Simulation summary

DFT (PBE) predicts that tetragonal ZrSi4GeN8 [I-4, tetragonal] ((001) biaxial strain, ε = +0.8%) has an average electron effective mass of 0.46 mₑ. DFT (r2SCAN) gives hexagonal NiCo4Ge [P-6m2, hexagonal] (at a pressure of 7.5 GPa) a net magnetization of 1.13 μB per atom. DFT (PBEsol) predicts that α-quartz-type gallium arsenate (uniaxial [11-20] strain of -2.4%, laterally clamped) has a calculated Eg^dir of 3.241 eV. DFT (LDA) gives trigonal S (sulfur) [P3121, trigonal] (remark: doubtful) a calculated bandgap energy of 1.27 eV. Experiment gives S (orthorhombic, Fddd) a band gap of 2.6 eV. MACE-MPA-0 (machine-learned potential) predicts that CdI2-type palladium ditelluride ((0001) biaxial strain, ε = -1%) has a V/N of 25.2 Å^3/atom. Measurements on unstrained PdTe2 (P-3m1) find a volume of 23.90 Å³/atom (113 K, diffraction). DFT (PBE) gives Pt2Mo-type Ni2V [Immm, orthorhombic] an average DOS within approximately ±0.2 eV of the Fermi level of 0.854 states/eV per atom and an average vF of 3.487 10⁵ m/s. r2SCAN0 predicts that orthorhombic NbPb2ScO6 [Amm2, orthorhombic] has a calculated Eg^dir of 4.899 eV. As measured, NbPb2ScO6 (alloy, Pm-3m) has a band gap of 3.2 eV (optical absorption edge). DFT (r2SCAN) predicts that RuPt [P-6m2] (-1.5% biaxial strain in the (11-20) plane) has a strain component in the direction normal to (11-20) of 1.823 %. PET-OMat-S (machine-learned potential) predicts that orthorhombic VPdSi2 [Pmc21, orthorhombic] has a bulk elastic modulus of 149 GPa. HSE06@PBE gives cubic aluminum antimonide a calculated bandgap energy of 1.71 eV. Experiment gives it a band gap of 1.58 eV (zincblende, 300 K). MACE-MPA-0 (machine-learned potential) predicts that NaMnP [P4/nmm] has a V/N of 17.1 Å^3/atom. DFT (PBE) predicts that monoclinic MoWGe2Si2 [C2/m, monoclinic] ((010) biaxial strain, ε = -0.75%) has an average DOS within approximately ±0.2 eV of the Fermi level of 0.128 states/eV per atom.